First-principles data

| Formula | Space group | System | Functional | Volume [Å³ per atom] | experiment |
|---|---|---|---|---|---|
| MgZnS2 | I-42d, tetragonal | +3% uniaxial strain along [110] | HISS | 21.2 | - |
| TiNiSi | P63mc | - | DFT (r2SCAN) | 13.3 | TiNiSi (Pnma): volume 13.19 Å³/atom (diffraction) |